Simulation summary

CuPdCa2P2 (space group P-6m2, #187); r2SCAN; E_f -1.06 eV per atom
SnCl3Br (space group Pmn21, #31), under an applied pressure of 4.5 GPa; HLE16; theoretical electronic band gap 3.03 eV
ordered MgBiS2I0.5Br0.5 (space group Cm, #8); HSE06; atomic volume 25.0 A^3/atom
Sn4Ge7Si (space group P3m1, #156); BLYP; theoretical electronic band gap 0.00 eV
BeMgSe2 (space group I-42d, #122); r2SCAN; cell length a 5.645 Å; lattice parameter c 10.71 Å; ρ_calc 3.722 g cm⁻³; ⟨dNN⟩ 2.336 Å; mean nearest-neighbour (NN) distance of magnesium for a coordination number of 4 2.565 Å
InSbF6 (space group C2/m, #12); PBEsol (remark: without LO-TO splitting); highest Γ-point phonon frequency 537 cm^-1
MoNiGe (space group Imma); PBEsol; polycrystalline P-wave velocity 6.227 km s⁻¹; vt (polycrystal) 3.308 km s⁻¹; Debye temperature (elastic) 469.8 K
Al2AgLiSe4 (space group I-42m, #121), [110]–[001] shear strain: +3.6%; PBEsol; lowest zone-center optical phonon frequency (negative if imaginary) 53.71 cm^-1; one-third of the trace of the high-frequency dielectric tensor 6.101; mean long-wavelength refractive index 2.470
ordered CuBS0.5TeSe0.5 (space group C2, #5); r2SCAN+D3(BJ); hole eff. mass (directional harmonic avg.) 0.306 m₀
Ti3V3C5N (space group P4/mmm); HSE06; theoretical electronic band gap 0.00 eV
ZrBi2SrO6 (space group R3, #146), under an applied pressure of 2 GPa; PBEsol; total (electronic + ionic) dielectric constant 34.7
ordered In0.2Ga0.8P (space group I-4, #82); GFN1-xTB (tight binding); elastic constant C44 48.85 GPa; VRH Poisson's ratio 0.276; empirically estimated Vickers hardness 5.733 GPa; polycrystalline P-wave velocity 5.558 km s⁻¹; vt (polycrystal) 3.093 km s⁻¹; Debye temperature (elastic) 360.8 K
MoVC (space group I-42d), on the lattice of TiVC; r2SCAN; ⟨dNN⟩ 2.026 Å; average Mo-site bond length (3 nearest neighbors) 2.091 Å
calcium chloride iodide (CaICl) (space group C2/m, #12); r2SCAN+D3(BJ); mean nearest-neighbour (NN) distance of iodine for a coordination number of 3 3.123 Å; mean nearest-neighbour (NN) distance of chlorine for a coordination number of 3 2.750 Å
ordered Ga0.5Al0.5Sb (space group Pmm2, #25); r2SCAN (remark: doubtful); one-third of the trace of the high-frequency dielectric tensor 12.42; mean long-wavelength refractive index 3.524
ordered CdS0.25Se0.75 (space group Pm, #6), +1.6% (001) biaxial strain; Stillinger-Weber (force field); ΔE vs. the undeformed cell 4.873 meV atom⁻¹; mean in-plane stress (negative in compression) 1.742 GPa
ordered FrBr0.75I0.25 (space group Cmmm, #65); GAM; electron effective mass 0.32 m₀
MoIr3 (space group P63/mmc), +1.5% biaxial strain in the (0001) plane; r2SCAN; cell length a 5.586 Å; lattice parameter c 4.346 Å; ρ_calc 19.02 g cm⁻³; ⟨dNN⟩ 2.705 Å; minimum distance from Ir to its nearest neighbors 2.705 Å; longest center-to-vertex distance in the Ir coordination polyhedron 2.796 Å; vs measured: unstrained MoIr3 (P63/mmc): a = 5.487, c = 4.385 Å (polycrystal, X-ray powder diffraction)
NiZrSi2 (space group P4/nmm, #129), with the lattice vectors of TiNiSi2; r2SCAN; density of electronic states g(E) within roughly 0.2 eV on either side of the Fermi level 0.543 states/eV per atom
NiCoAs (space group P4/nmm, #129); r2SCAN; atomic volume 12.2 A^3/atom
rhombohedral LaAlO3 (space group R-3c), +0.75% shear strain between [1-100] and [11-20]; r2SCAN (remark: doubtful: the cell may not be fully relaxed); theoretical electronic band gap 4.27 eV; vs measured: unstrained LaAlO3 (perovskite, R-3c): band gap 5.6 eV
CdZnHg2STe3 (space group Amm2), -1.6% biaxial strain in the (001) plane; B3PW91; theoretical direct gap Eg,dir 0.992 eV
ZnAl2Mo3V6 (space group Immm, #71); LDA; theoretical electronic band gap 0.00 eV
ZrTiTe4 (space group C2/m); vdW-DF3-opt1; theoretical electronic band gap 0.00 eV